Calculated properties

At the DFT-PBEsol level, MgZnO2 [Cm] shows an avg. distance from Zn to its 4 NNs of 1.983 Å and an avg. distance from Mg to its 4 NNs of 1.969 Å.
According to DFT-r2SCAN, HfWMoC2 [R3m] has a formation energy per atom of -0.25 eV atom⁻¹.
At the PBE+D3 level, Zn4S3Se [P-43m] shows a calculated lowest direct bandgap of 1.871 eV.
At the r2SCAN+D3(BJ) level, Ba3Al3SiGe2H3 [R3] (remark: doubtful: it includes the strain energy of another functional's geometry) shows a BaAlGeH–BaAlSiH mixing energy (P3m1 endmembers as reference) of -0.142 meV atom⁻¹.
According to PET-MAD-S 1.6 (machine-learned potential), Mg3ZnO4 [Pm-3m] ((001) biaxial strain, ε = -1%) has a V/N of 9.3 Å³/atom.
According to PET-MAD-S 1.6 (machine-learned potential), hcp Re [P63/mmc] has a V/N of 14.7 Å³/atom. Measurements on Re (P63/mmc) find a volume of 14.71 Å³/atom (diffraction).
According to EAM (force field), Nb [Im-3m] (-1% uniaxial strain along [110]) has a V/N of 18.1 Å³/atom. Measurements on unstrained Nb (Im-3m) find a volume of 18.56 Å³/atom (diffraction).
At the DFT-PBEsol level, α-NaAlO2 [R-3m] shows a V/N of 9.5 Å³/atom.
According to DFT-r2SCAN, AlB2-type ScB2 has a density of states N(E) averaged over approximately EF ± 0.2 eV of 0.281 states/eV per atom, an avg. Fermi velocity vF of 6.307 10⁵ m/s, an unscreened plasma energy averaged over polarisation directions of 5.580 eV, a Drude ħω_p (ab-plane component) of 5.709 eV, a ħω_p,c of 5.311 eV and an orientation-averaged ρλ product of 10.57 10⁻¹⁶ Ω m².
At the DFT-PBEsol level, HfTi3H8 [I4/mmm] shows a volumetric mass density of 6.205 g/cm^3, a mean nearest-neighbour distance of 1.916 Å, an a of 4.587 Å, a cell length c of 8.398 Å, an avg. distance from Ti to its 8 NNs of 1.911 Å and an avg. distance from Hf to its 8 NNs of 1.997 Å.
At the GLLB-SC level, rock salt CaO (under uniaxial strain of -0.8% in the [111] direction) shows a harmonic average of the effective mass of holes over crystal directions of 1.243 mₑ.
At the PET-OMAD-S (machine-learned potential) level, Mo2RuCu [P4mm] shows a V/N of 13.9 Å³/atom.